Computed values

Q: What does HSE06 hybrid DFT give for K4WO5 (space group I4)?
A: The density is 3.857 g/cm3, the average nearest-neighbor distance is 2.157 angstrom, the a-axis length is 8.055 angstrom, the unit-cell parameter c is 5.577 angstrom and the ⟨d⟩ from the K site to its 6 NNs is 2.823 angstrom.

Q: What does r2SCAN+D3(BJ) give for Zr2S2TeSe (space group Pmc21)?
A: The density is 4.795 g/cm3, the average nearest-neighbor distance is 2.631 angstrom, the a-axis length is 3.777 angstrom, the b-axis length is 6.520 angstrom, the unit-cell parameter c is 12.74 angstrom and the ⟨d⟩ from the Zr site to its 6 NNs is 2.681 angstrom.

Q: What does r2SCAN meta-GGA give for KBiHfTiO6 (space group F-43m)?
A: The density is 7.422 g/cm3, the average nearest-neighbor distance is 2.131 angstrom, the a-axis length is 7.992 angstrom and the ⟨d⟩ from the Bi site to its 12 NNs is 2.826 angstrom.

Q: What does r2SCAN meta-GGA give for Al6BP8Sc (space group P3m1)?
A: The density is 2.400 g/cm3, the average nearest-neighbor distance is 2.311 angstrom, the a-axis length is 3.811 angstrom, the unit-cell parameter c is 25.61 angstrom and the mean first-shell distance at the P site is 2.359 angstrom.

Task: estimate the rev-vdW-DF2 result for Ag2MoTe4 (space group I-42m) (remark: doubtful).
Answer: density 6.370 g/cm3

Q: What does r2SCAN meta-GGA give for iridium antimonide (Ir7Sb) (space group Fm-3m)?
A: The density is 20.43 g/cm3, the average nearest-neighbor distance is 2.763 angstrom, the a-axis length is 7.814 angstrom and the ⟨d⟩ from the Ir site to its 12 NNs is 2.763 angstrom.

When Pt2Al3 (phase not stated) is measured, the density is 9.862 g/cm³ (phase stable below 1794 K, X-ray).
Q: What does r2SCAN meta-GGA give for intermetallic Pt2Al3 (space group P6_3/mmc)?
A: The density is 9.224 g/cm3, the average nearest-neighbor distance is 2.512 angstrom, the a-axis length is 3.912 angstrom, the unit-cell parameter c is 12.80 angstrom and the mean first-shell distance at the Al site is 2.569 angstrom.

Q: What does r2SCAN meta-GGA give for intermetallic CoPdCu4Zn6 (space group I4/mmm)?
A: The density is 8.960 g/cm3, the average nearest-neighbor distance is 2.522 angstrom, the a-axis length is 4.063 angstrom, the unit-cell parameter c is 18.23 angstrom and the ⟨d⟩ from the Co site to its 14 NNs is 2.708 angstrom.

In experiments on ErRhIn5 (P4/mmm), a = 4.585, c = 7.377 Å (single crystal, single-crystal X-ray diffraction).
Q: What does DFT (PBEsol) give for intermetallic ErRhIn5 (space group P4/mmm)?
A: The density is 9.025 g/cm3, the average nearest-neighbor distance is 2.860 angstrom, the a-axis length is 4.580 angstrom, the unit-cell parameter c is 7.406 angstrom and the ⟨d⟩ from the Er site to its 14 NNs is 3.276 angstrom.

Q: What does r2SCAN meta-GGA give for zirconium tantalum molybdenum germanide (Zr2TaMoGe2) (space group Pmc2_1)?
A: The density is 9.322 g/cm3, the average nearest-neighbor distance is 2.669 angstrom, the a-axis length is 3.603 angstrom, the b-axis length is 8.483 angstrom, the unit-cell parameter c is 7.046 angstrom and the mean first-shell distance at the Zr site is 2.931 angstrom.

Experiment gives Br4Si (cubic, Pa-3) a density of 3.292 g/cm³ (194 K).
Task: estimate the HSE06+D3 result for Br4Si (space group I-43m).
Answer: density 2.658 g/cm3 and average nearest-neighbor distance 2.189 angstrom

As measured, MgC2 (I4/mmm) has c = 5.03 Å (CaC2 type). As measured, MgC2 (tetragonal, P42/mnm) has a density of 2.1 g/cm³.
Task: estimate the DFT (PBEsol) result for magnesium carbide (MgC2) (space group I4/mmm).
Answer: density 2.235 g/cm3, average nearest-neighbor distance 1.568 angstrom, a-axis length 3.573 angstrom, unit-cell parameter c 5.624 angstrom and ⟨d⟩ from the Mg site to its 10 NNs 2.519 angstrom

Task: estimate the HSE06 hybrid DFT result for InNbO8P2 (space group C2/m).
Answer: density 3.358 g/cm3, average nearest-neighbor distance 1.668 angstrom, a-axis length 8.745 angstrom, b-axis length 5.225 angstrom, unit-cell parameter c 8.608 angstrom and lattice angle β of the conventional cell 89.89 deg

Q: What does r2SCAN meta-GGA give for molybdenum antimonide (Mo3Sb) (space group Pm-3n) (+2% biaxial strain in the (001) plane)?
A: The density is 10.02 g/cm3, the average nearest-neighbor distance is 2.628 angstrom, the minimum first-shell coordination distance d_min of Sb is 2.833 angstrom, the longest center-to-vertex distance in the Sb coordination polyhedron is 2.902 angstrom and the lattice strain Δd/d0 of the (001) planes is -1.336 %.

Task: estimate the r2SCAN meta-GGA result for intermetallic BaRh2Bi2 (space group I4/mmm).
Answer: density 9.526 g/cm3, average nearest-neighbor distance 2.876 angstrom, a-axis length 4.450 angstrom, unit-cell parameter c 13.40 angstrom and ⟨d⟩ from the Bi site to its 4 NNs 2.682 angstrom

Task: estimate the DFT (PBEsol) result for barium strontium hafnium oxide (Ba2SrHf3O9) (space group P4/mmm).
Answer: density 8.189 g/cm3, average nearest-neighbor distance 2.229 angstrom, a-axis length 4.129 angstrom, unit-cell parameter c 12.39 angstrom and ⟨d⟩ from the Hf site to its 6 NNs 2.065 angstrom

Q: What does r2SCAN meta-GGA give for hafnium tantalum tungsten nitride (HfTaWN3) (space group P3m1)?
A: The density is 15.06 g/cm3, the average nearest-neighbor distance is 2.195 angstrom, the a-axis length is 3.098 angstrom, the unit-cell parameter c is 7.767 angstrom and the ⟨d⟩ from the W site to its 6 NNs is 2.204 angstrom.

Task: estimate the r2SCAN+rVV10 result for In3NbP2Cl2 (space group Fmm2).
Answer: density 4.835 g/cm3, average nearest-neighbor distance 2.542 angstrom, a-axis length 11.22 angstrom, b-axis length 11.22 angstrom, unit-cell parameter c 6.225 angstrom and mean first-shell distance at the In site 2.928 angstrom

Measurements on CPRu2Tb (Cmcm) find a = 3.776 Å (on the paper's own axes).
Task: estimate the DFT (PBEsol) result for CPRu2Tb (space group Cmcm).
Answer: density 9.407 g/cm3, average nearest-neighbor distance 2.115 angstrom, a-axis length 3.743 angstrom, b-axis length 10.93 angstrom, unit-cell parameter c 6.972 angstrom and ⟨d⟩ from the Tb site to its 4 NNs 2.606 angstrom

Task: estimate the r2SCAN+D3(BJ) result for Ga2SeTe (space group P3m1).
Answer: density 5.259 g/cm3, average nearest-neighbor distance 2.496 angstrom, a-axis length 3.921 angstrom, unit-cell parameter c 16.41 angstrom and ⟨d⟩ from the Ga site to its 4 NNs 2.530 angstrom

Task: estimate the HSE06 hybrid DFT result for MnO2Pb2SSeZn (space group P3m1).
Answer: density 6.789 g/cm3, average nearest-neighbor distance 2.206 angstrom, a-axis length 3.923 angstrom, unit-cell parameter c 24.88 angstrom and ⟨d⟩ from the Pb site to its 3 NNs 2.434 angstrom

Q: What does r2SCAN meta-GGA give for intermetallic V3Co2Pt (space group P4/mmm)?
A: The density is 10.46 g/cm3, the average nearest-neighbor distance is 2.528 angstrom, the a-axis length is 2.623 angstrom, the unit-cell parameter c is 10.75 angstrom and the ⟨d⟩ from the Co site to its 12 NNs is 2.547 angstrom.

Q: What does r2SCAN meta-GGA give for intermetallic Ti2V3Cu (space group R-3m)?
A: The density is 6.028 g/cm3, the average nearest-neighbor distance is 2.579 angstrom, the a-axis length is 4.843 angstrom, the unit-cell parameter c is 12.70 angstrom and the ⟨d⟩ from the Cu site to its 6 NNs is 2.536 angstrom.

Q: What does HSE06 hybrid DFT give for ZnSc2SnO6 (space group R3)?
A: The density is 5.272 g/cm3, the average nearest-neighbor distance is 2.037 angstrom, the a-axis length is 5.312 angstrom, the unit-cell parameter c is 14.31 angstrom and the ⟨d⟩ from the Sc site to its 6 NNs is 2.128 angstrom.